Calculated properties

When Y2CoPt (P4/mmm) (on the lattice of Y2CoNi) is calculated with hybrid DFT (HSE06), the net spin moment is 0.17 μB/atom.

We ran TM on PbMn3 (Pm-3m) (remark: not the ground state) and found that its net spin moment is 2.32 μB/atom.

When GaCe (Pm-3m) is calculated with DFT-PBEsol (remark: doubtful), the net spin moment is 0.29 μB/atom.

We ran MVS on Fe2CuAl2Ga (I4/mmm) and found that its net spin moment is 0.63 μB/atom.

We ran DFT (LDA) on ReLi2O3 (R-3c) (remark: not the ground state) and found that its net spin moment is 0.00 μB/atom.

We ran rev-vdW-DF2 on VZr2HfTe8 (C2/m) and found that its net spin moment is 0.11 μB/atom.

When Ni4Fe3W (I4/mmm) (at 2 GPa) is calculated with DFT (r2SCAN), the net spin moment is 1.15 μB/atom.

We ran DFT (LDA) on MgCr5Se8 (F-43m) and found that its net spin moment is 1.14 μB/atom.

When Mn3Pt2Fe3 (R-3m) is calculated with hybrid DFT (HSE06) (remark: not the ground state), the net spin moment is 2.93 μB/atom.

When Cd2Mn (P4/mmm) (on the lattice of MnAl2) is calculated with PBEsol+SOC, the net spin moment is 0.74 μB/atom.

We ran DFT-PBEsol on Sc2Pr2PbO7 (I4/mmm) (at 4 GPa) and found that its net spin moment is 0.33 μB/atom.

When Mo6Co7 (R-3m) (+2.4% uniaxial strain along [0001]) is calculated with DFT (r2SCAN), the net spin moment is 0.92 μB/atom.

When ReLi2Cl6 (P-31m) (on the lattice of Li2ReBr6) is calculated with rVV10, the net spin moment is 0.33 μB/atom.

We ran DFT-PBEsol on MnNi (P4/mmm) and found that its net spin moment is 0.00 μB/atom.

When CMn2 (C2/m) (spins 90° spiral) is calculated with DFT-PBEsol, the net spin moment is 0.00 μB/atom.

We ran hybrid DFT (HSE06) on MnFe2 (C2/m) (+1.5% uniaxial strain along [010]) and found that its net spin moment is 0.00 μB/atom.

We ran hybrid DFT (HSE06) on CrLaC2 (Amm2) and found that its net spin moment is 0.43 μB/atom.

We ran DFT-PBEsol on Al4Co5Fe (P4/mmm) (at 10 GPa) and found that its net spin moment is 0.50 μB/atom.

When cubic perovskite MnKCl3 (-3% biaxial strain in the (111) plane, other dimensions held) is calculated with DFT (r2SCAN), the net spin moment is 0.00 μB/atom.

We ran mBEEF on VBaS3 (Pm-3m) (remark: doubtful) and found that its net spin moment is 0.20 μB/atom.

We ran hybrid DFT (HSE06) on NpNaKCl6 (Cm) and found that its net spin moment is 0.33 μB/atom.

We ran DFT (r2SCAN) on K2CuC2O6 (Fdd2) (at 9 GPa) and found that its net spin moment is 0.09 μB/atom.

We ran TASK on NiAgRb2F6 (Fm-3m) and found that its net spin moment is 0.10 μB/atom.

When Mo2Re2S3Te5 (P3m1) (at 1 GPa) is calculated with hybrid DFT (HSE06), the net spin moment is 0.11 μB/atom.

When Rh2CrGe (I4/mmm) is calculated with DFT-PBEsol, the net spin moment is 0.00 μB/atom.

We ran HISS on Pt3Fe (P4/mmm) and found that its net spin moment is 0.05 μB/atom. Experiment gives Fe0.25Pt0.75 (alloy, Fm-3m) a saturation moment per atom of 0.94 μB (4.2 K, magnetization).

When ZnPtCoTi (F-43m) is calculated with LDA (VWN) (remark: not the ground state), the net spin moment is 0.20 μB/atom.

We ran DFT (r2SCAN) on Ba2NiO4 (Fd-3m) and found that its net spin moment is 0.57 μB/atom.

When L12 Fe3Ga (Pm-3m) (+1.5% uniaxial strain along [111], other dimensions held) is calculated with optPBE-vdW, the net spin moment is 1.75 μB/atom.

When Mn5B2 (C2/c) (+3% uniaxial strain along [010]) is calculated with DFT-PBEsol, the net spin moment is 0.24 μB/atom.

We ran DFT (r2SCAN) on Zn3NiGd2 (Pmm2) (+1.5% uniaxial strain along [010], other dimensions held) and found that its net spin moment is 2.47 μB/atom.

When Fe5CoNi4 (Cmmm) is calculated with DFT-PBEsol, the net spin moment is 1.69 μB/atom.